Calculated properties

MS2 gives eulytite (Bi4Si3O12) a lattice parameter a of 10.278 Å. Measurements on Bi4Si3O12 (I-43d) find a = 10.3 Å (eulytite, neutron diffraction).
r²SCAN+D4 gives BiTaO4 (Pnna) a formation energy from the elements of -2.5 eV atom⁻¹.
DFT-PBE predicts that rock-salt LiCl (#225) has a longitudinal elastic wave velocity of 5.35 km/s, a transverse sound velocity vt of 3.14 km/s and a Debye temperature of 400 K. Experimentally, LiCl (Fm-3m) has a longitudinal speed of sound of 5.256 km/s (rock salt, 295 K, Hill average of single-crystal constants, ultrasonic pulse), a transverse speed of sound of 3.046 km/s (rock salt, 295 K, Hill average of measured single-crystal constants, ultrasonic pulse) and a Debye temperature of 422 K (calorimetric, low-temperature limit).
DFT-HSE06 gives rock-salt EuS (Fm-3m) a spin magnetic moment μS on the europium atom of 6.89 μB.
vdW-DF3-opt2 predicts that LaNi (#63) has a cell volume per atom of 22 Å³ per atom.
vdW-DF3-opt2 predicts that NaCeP2Se6 (#14) has a net magnetic moment μ of 0.1 Bohr magnetons per atom.
PET-OMAD, Reuss's bound at 300 K, on a structure that the potential relaxed and DFT didn't predicts that antifluorite Be2B (Fm-3m) has a bulk modulus K of 140 GPa. Measurements on it find a bulk modulus of 126 GPa (ceramic, ultrasonic velocity).
r²SCAN+D4 gives MoSi2-type OsAl2 a cell volume per atom of 14 Å³ per atom.
revTPSS predicts that Tl6SI4 (#128) has a cell volume per atom of 38 Å³ per atom. When it is measured, the volume is 36.69 Å³/atom (293 K, diffraction).
RPBE gives tetragonal BiOCl (P4/nmm) (remark: it relaxed far from the starting structure; the highest of several in any direction) a LO phonon frequency at Γ of 500 cm^-1.
DFT-PBEsol predicts that barringerite (Fe2P) has a C33 of 397 GPa, a C44 of 147 GPa and a C66 of 99.6 GPa.
DFT-PBEsol predicts that LiMnPO4 (#62) (remark: in its own antiferromagnetic order) has a net magnetic moment μ of 0.0 Bohr magnetons per atom.